Calculated properties

At the r2SCAN+D3(BJ) level, In₂S₂Se [R3̄m] shows an energy of formation of -0.75 eV/atom. According to LDA, Ti3C2Si [P63/mmc] (at 3 GPa) has a density of states within about 0.4 eV of the Fermi level of 0.310 states/eV per atom. According to rVV10, Pb₂As₂S₃Po₂ [P3̄m1] has a bulk modulus of 45 GPa. At the HSE06 level, GdNbO4 [C2/c] (-2% uniaxial strain along [010]) shows a net moment of 1.17 μB/atom. According to optPBE-vdW, C10HgMn2O10 [P-1] (at 4.5 GPa) has a calculated smallest direct gap of 2.807 eV. According to PET-OMat-S (machine-learned potential), Co₃Fe₂Mn₅ [P4/mmm] (remark: without LO-TO splitting) has a top optical phonon of 300 cm-1. At the M06-SX level, Cd6S5Te [R3] shows a calculated smallest direct gap of 1.934 eV. At the PET-OMat-S (machine-learned potential) level, Y₄SrS₅ [R3̄m] shows a shear modulus (Hill average) of 38.09 GPa, a Young's modulus (Hill average) of 98.48 GPa, an elastic constant C11 of 126.5 GPa, an elastic constant C12 of 47.19 GPa, an elastic constant C13 of 62.94 GPa and an elastic constant C33 of 113.8 GPa. According to PBEsol, In₂AgNaSe₄ [Fmm2] has an energy relative to the I-4 order of 13.26 meV/atom. At the r2SCAN+rVV10 level, a freestanding sheet of HfSSe (on the lattice of TaSSe) shows an electron affinity of 5.62 eV. At the r2SCAN level, SnCd₆S₃Se₄ [Cm] (+2% biaxial strain in the (001) plane, other dimensions held) shows a mean distance to the nearest neighbour of 2.787 Å, a shortest distance from Se to its first shell of neighbours of 2.773 Å and a longest distance from Se to its first shell of neighbours of 3.042 Å. At the r2SCAN level, MoCr2Ge [Ama2] (at 3 GPa) shows a density of states within about 0.2 eV of the Fermi level of 0.656 states/eV per atom. At the HSE06+D3 level, CO₂ (carbon dioxide) [Pbcn] shows a volume of 15.8 Å³/atom. In experiments on CO2 (Pa-3), the volume is 14.82 Å³/atom (150 K, diffraction). At the r2SCAN level, CaCsClBr₂ [Cmcm] (remark: without LO-TO splitting) shows a top optical phonon of 224 cm-1. According to HSE06, InFe₂Si [P4/mmm] (spins alternating (110) planes) has a net moment of 0.00 μB/atom. At the r2SCAN level, Au2Cu [Cmcm] shows an energy of formation of -0.03 eV/atom.